First-principles data

* rhombohedral K2 O12 Pu1 W3 (R-3m): HSE calculated smallest direct band-gap energy E_g,dir 2.79 eV
* keatite (silica): GW (G0W0@r²SCAN) calculated smallest direct band-gap energy E_g,dir 9.60 eV, QP weight at the VBM 0.82, Z(CBM) 0.88; vs experimental value: SiO2 (P42/mnm): optical gap = 8.75 eV (single crystal, 290 K, optical absorption threshold)
* tetragonal Hf1 O6 Sc1 W1 (P4_2nm): HSE calculated smallest direct band-gap energy E_g,dir 1.91 eV
* AgMnVO4 (Pnma): HSE calculated smallest direct band-gap energy E_g,dir 3.31 eV
* Ba5Ru2O9Br2 (P63/mmc): r²SCAN calculated smallest direct band-gap energy E_g,dir 1.56 eV
* triclinic Ca1 Cs2 O12 Pu3 (P-1): r²SCAN calculated smallest direct band-gap energy E_g,dir 0.92 eV, calculated band gap with SOC 0.63 eV
* La2Pd2O5 (P42/m): GW (G0W0@r²SCAN) calculated smallest direct band-gap energy E_g,dir 2.77 eV, QP weight at the VBM 0.73, Z(CBM) 0.74, calculated band gap with SOC 2.62 eV, calculated lowest direct energy gap with spin–orbit effects 2.72 eV
* monoclinic Ir1 O6 Sn1 Sr2 (P2_1/c): HSE calculated smallest direct band-gap energy E_g,dir 1.66 eV
* orthorhombic Li1 O8 Pu2 Tl1 (Cmmm): HSE calculated smallest direct band-gap energy E_g,dir 2.47 eV
* monoclinic Ag2 Ba1 F8 Hf1 (P2/m): HSE calculated smallest direct band-gap energy E_g,dir 4.34 eV, calculated band gap with SOC 4.28 eV, calculated lowest direct energy gap with spin–orbit effects 4.30 eV
* monoclinic Ag2 Ir1 La1 O6 (P2_1/c): HSE calculated smallest direct band-gap energy E_g,dir 0.26 eV
* K2Pb3(CO3)3F2 (P63/mmc): r²SCAN+rVV10 calculated smallest direct band-gap energy E_g,dir 4.11 eV, calculated band gap with SOC 3.54 eV; vs experimental value: optical gap = 4.32 eV (powder, UV-vis diffuse reflectance)